Computed values

* WMoS4 (space group C2/m), sheet, 1 layer: PBE+D3(BJ) calculated band gap 1.78 eV; vs experiment: WMoS4 (alloy, P63/mmc): optical gap = 1.87 eV (1 layer, reflectance contrast at room temperature)
* GeSi3 (space group C2/m): HSE06 calculated band gap 1.10 eV
* hexagonal lithium antimonide: PBEsol calculated band gap 0.42 eV; vs experiment: band gap = 1.0 eV (hexagonal, n-type photocathode)
* (11-20) CuAl surface (space group #166), film thickness 4.1 Å: WC calculated band gap 0.00 eV; vs experiment: bulk CuAl (C2/m): band gap = 0 eV (metallic, no gap)